Simulation summary

Q: What does PBE give for Co3Mn (#166) (ε_biax = -1% in the (0001) plane)?
A: The density of states within about 0.2 eV of the Fermi level is 1.113 states/eV per atom, the mean Fermi velocity is 2.897 10⁵ m/s, the spin polarisation near the Fermi level is -41.29 % and the largest spin moment on one atom is 2.700 μB.
When unstrained Co0.75Mn0.25 (alloy, Fm-3m) is measured, the ordered moment is 0.6 μB (for Co, average moment).